Computed values

When an As atom occupying a Bi lattice site in triclinic SrBiNO5 (#1) (substituted fraction x = 1/4) is calculated with HSE, the cell parameter a is 5.581 angstrom, the cell length b is 5.782 angstrom, the c lattice constant is 7.901 angstrom, the doped-site bond distance d_avg, averaged over the 4 nearest neighbours is 1.938 angstrom and the ΔV/V (per-atom volumes) is -2.221 %.
We ran r²SCAN on monoclinic WPt4Cu3 intermetallic (#12) and found that its cell parameter a is 5.532 angstrom, its cell length b is 5.532 angstrom and its c lattice constant is 7.833 angstrom.
When an In atom occupying a Sn lattice site in monoclinic ordered Sn0.25Ge0.75Se0.25Te0.75 (#6) (substituted fraction x = 1/4) is calculated with r²SCAN+rVV10, the cell parameter a is 4.687 angstrom, the cell length b is 4.091 angstrom, the c lattice constant is 11.64 angstrom, the doped-site bond distance d_avg, averaged over the 3 nearest neighbours is 2.983 angstrom and the ΔV/V (per-atom volumes) is -0.712 %.
We ran r²SCAN on monoclinic La4GeSb (#11) and found that its cell parameter a is 6.940 angstrom, its cell length b is 6.618 angstrom, its c lattice constant is 9.068 angstrom, its theoretical density is 6.321 g/cm³, its mean nearest-neighbour (NN) spacing is 3.107 angstrom and its β (conventional cell) is 108.9 deg.
When a Zr atom occupying a Ga lattice site in cubic FeCo2Ga intermetallic (#225) (substituted fraction x = 1/8) is calculated with GGA-PBEsol, the cell parameter a is 5.681 angstrom, the doped-site bond distance d_avg, averaged over the 8 nearest neighbours is 2.513 angstrom and the ΔV/V (per-atom volumes) is 2.359 %.
When SnZrCl6 (R-3) is calculated with HSE, the cell parameter a is 6.657 angstrom and the c lattice constant is 18.24 angstrom.
When P substituting for S in UPd2S4 (C2/c) (1 in 16) is calculated with GGA-PBEsol, the cell parameter a is 8.975 angstrom, the cell length b is 11.80 angstrom, the c lattice constant is 6.334 angstrom, the doped-site bond distance d_avg, averaged over the 2 nearest neighbours is 2.301 angstrom and the ΔV/V (per-atom volumes) is -1.379 %.
When Pb substituting for Al in ScTiCu4GaAl (P4/mmm) (1 in 4) is calculated with r²SCAN, the cell parameter a is 4.290 angstrom, the c lattice constant is 6.167 angstrom, the doped-site bond distance d_avg, averaged over the 8 nearest neighbours is 2.726 angstrom and the ΔV/V (per-atom volumes) is 2.163 %.
When a Ga atom occupying an Al lattice site in hexagonal LaIrAl intermetallic (#189) (doped with 16.7% gallium) is calculated with r²SCAN, the cell parameter a is 7.146 angstrom, the c lattice constant is 4.262 angstrom, the doped-site bond distance d_avg, averaged over the 6 nearest neighbours is 2.826 angstrom and the ΔV/V (per-atom volumes) is 0.208 %.
We ran r²SCAN on Ta3Mo5 (I4mm) and found that its cell parameter a is 4.520 angstrom, its c lattice constant is 12.86 angstrom, its theoretical density is 12.93 g/cm³, its mean nearest-neighbour (NN) spacing is 2.751 angstrom and its separation of the closest pair of atoms is 2.729 angstrom.
We ran GGA-PBEsol on a Co atom occupying a Ni lattice site in tetragonal Pd3Ni intermetallic (#139) (substituted fraction x = 1/8) and found that its cell parameter a is 3.792 angstrom, its c lattice constant is 7.605 angstrom, its doped-site bond distance d_avg, averaged over the 12 nearest neighbours is 2.678 angstrom and its ΔV/V (per-atom volumes) is 0.048 %.
We ran GGA-PBEsol on a Fe atom occupying a Ni lattice site (16-fold site) in cubic TaNi5 intermetallic (#216) (substituted fraction x = 1/20) and found that its cell parameter a is 6.512 angstrom, its doped-site bond distance d_avg, averaged over the 16 nearest neighbours is 2.731 angstrom and its ΔV/V (per-atom volumes) is 0.480 %.
When a Ga atom occupying a Si lattice site in orthorhombic Ti3Si (titanium silicide) (#63) (substituted fraction x = 1/8) is calculated with r²SCAN, the cell parameter a is 5.743 angstrom, the cell length b is 9.592 angstrom, the c lattice constant is 4.513 angstrom, the doped-site bond distance d_avg, averaged over the 12 nearest neighbours is 2.811 angstrom and the ΔV/V (per-atom volumes) is 0.562 %.
We ran GGA-PBEsol on a Cl atom occupying a S lattice site in tetragonal ordered PbS0.5Se0.5 (#99) (substituted fraction x = 1/8) and found that its cell parameter a is 4.263 angstrom, its c lattice constant is 6.031 angstrom, its doped-site bond distance d_avg, averaged over the 6 nearest neighbours is 3.157 angstrom and its ΔV/V (per-atom volumes) is 0.617 %.
We ran HSE on As substituting for O in geikielite (MgTiO3) (R-3) (1 in 24) and found that its cell parameter a is 5.124 angstrom, its c lattice constant is 14.20 angstrom, its doped-site bond distance d_avg, averaged over the 4 nearest neighbours is 2.407 angstrom and its ΔV/V (per-atom volumes) is 5.459 %.
When a C atom occupying an O lattice site (3-fold site) in orthorhombic strontium tin oxide (#74) (substituted fraction x = 1/18) is calculated with HSE, the cell parameter a is 5.738 angstrom, the cell length b is 8.134 angstrom, the c lattice constant is 5.765 angstrom, the doped-site bond distance d_avg, averaged over the 2 nearest neighbours is 2.134 angstrom and the ΔV/V (per-atom volumes) is 1.944 %.
We ran r²SCAN on orthorhombic indium(II) bromide (#52) and found that its cell parameter a is 7.982 angstrom, its cell length b is 10.41 angstrom and its c lattice constant is 10.53 angstrom. Measurements on InBr2 (Pnna) find a = 7.976, b = 10.366, c = 10.388 Å (single crystal, single-crystal diffraction, on the paper's own axes).
When a Se atom occupying a S lattice site (site 3 of 5) in trigonal Sn4PtS10 (tin platinum sulfide) (#164) (substituted fraction x = 1/30) is calculated with r²SCAN+D3(BJ), the cell parameter a is 3.639 angstrom, the c lattice constant is 29.02 angstrom, the doped-site bond distance d_avg, averaged over the 3 nearest neighbours is 2.670 angstrom and the ΔV/V (per-atom volumes) is 0.480 %.
When a Cd atom occupying a Zr lattice site in β-zirconium monosilicide (#63) (doped with 12.5% cadmium) is calculated with r²SCAN, the cell parameter a is 3.818 angstrom, the cell length b is 9.968 angstrom, the c lattice constant is 3.744 angstrom, the doped-site bond distance d_avg, averaged over the 7 nearest neighbours is 2.903 angstrom and the ΔV/V (per-atom volumes) is 1.075 %.
We ran HSE on a vanadium atom occupying a Se lattice site in orthorhombic calcium selenate (#64) (substituted fraction x = 1/4) and found that its cell parameter a is 7.231 angstrom, its cell length b is 14.60 angstrom, its c lattice constant is 6.453 angstrom, its doped-site bond distance d_avg, averaged over the 4 nearest neighbours is 1.705 angstrom and its ΔV/V (per-atom volumes) is 1.256 %.
We ran r²SCAN on an In atom occupying a Cd lattice site (site 2 of 3) in monoclinic ordered Cd0.5Zn0.5Te (#5) (substituted fraction x = 1/9) and found that its cell parameter a is 6.330 angstrom, its cell length b is 19.18 angstrom, its c lattice constant is 6.352 angstrom, its doped-site bond distance d_avg, averaged over the 4 nearest neighbours is 2.920 angstrom and its ΔV/V (per-atom volumes) is 1.119 %.
When a slab model of the (010) surface of InSn5 intermetallic (approximately 14 Å in thickness, {110}-oriented with respect to the parent tetragonal axes) is calculated with GGA-PBEsol, the cell parameter a is 4.227 angstrom, the cell length b is 5.075 angstrom, the mean nearest-neighbour (NN) spacing is 3.143 angstrom and the thickness between the outermost atoms is 11.95 angstrom.
We ran r²SCAN on BaIr2GaSn (P4/nmm) and found that its cell parameter a is 4.478 angstrom and its c lattice constant is 10.84 angstrom.
When a Ta atom occupying a Sc lattice site (next to 4 In and 8 Sc) in tetragonal ordered Sc3In0.5Ga0.5 (#123) (substituted fraction x = 1/24) is calculated with r²SCAN, the cell parameter a is 4.442 angstrom, the c lattice constant is 8.824 angstrom, the doped-site bond distance d_avg, averaged over the 12 nearest neighbours is 3.101 angstrom and the ΔV/V (per-atom volumes) is -1.316 %.